First-principles data

[HSE06 hybrid DFT] Ni2SiO4 in Fd-3m: maximum local moment m_max = 1.72 μ_B, volume magnetization μ0M = 0.00 T, energetic preference for ferromagnetism over the lowest-lying alternative ordering = -1 meV per magnetic atom [expt.: Ni2SiO4 (Pnma): ordered moment = 2.08 μB (for Ni, the larger of two sites' moments, at 2 K, by neutron diffraction, on a powder)]
[HSE06 hybrid DFT] murdochite-type Mg6MnO8: maximum local moment m_max = 2.64 μ_B, volume magnetization μ0M = 0.00 T, energetic preference for ferromagnetism over the lowest-lying alternative ordering = -2 meV per magnetic atom
[r2SCAN meta-GGA] Fe5SiB2 in I4/mcm: maximum local moment m_max = 2.57 μ_B, volume magnetization μ0M = 1.66 T, absolute value of the spin polarization at EF = 38 %, energetic preference for ferromagnetism over the lowest-lying alternative ordering = 32 meV per magnetic atom [expt.: saturation moment per atom = 1.169 μB (tetragonal Cr5B3-type, powder, 10 K, M(H) magnetisation)]
[r2SCAN meta-GGA] CoIr3 in P4/mmm: maximum local moment m_max = 1.91 μ_B, volume magnetization μ0M = 0.44 T, absolute value of the spin polarization at EF = 26 %, energetic preference for ferromagnetism over the lowest-lying alternative ordering = 39 meV per magnetic atom
[r2SCAN+rVV10] YbAgSn in P-6m2 (remark: the magnetic order is undecided): maximum local moment m_max = 0.18 μ_B, volume magnetization μ0M = 0.00 T, absolute value of the spin polarization at EF = 0.00 %, energetic preference for ferromagnetism over the lowest-lying alternative ordering = -1 meV per magnetic atom
[r2SCAN meta-GGA] Sr3Cu2O5 in Immm: maximum local moment m_max = 0.47 μ_B, volume magnetization μ0M = 0.00 T, energetic preference for ferromagnetism over the lowest-lying alternative ordering = -79 meV per magnetic atom
[r2SCAN meta-GGA] V6Si5 in Ibam: maximum local moment m_max = 0.90 μ_B, volume magnetization μ0M = 0.11 T, absolute value of the spin polarization at EF = 16 %, energetic preference for ferromagnetism over the lowest-lying alternative ordering = 10 meV per magnetic atom
[r2SCAN meta-GGA] Y3Sc in P63/mmc: maximum local moment m_max = 0.56 μ_B, volume magnetization μ0M = 0.26 T, absolute value of the spin polarization at EF = 4 %, energetic preference for ferromagnetism over the lowest-lying alternative ordering = 8 meV per magnetic atom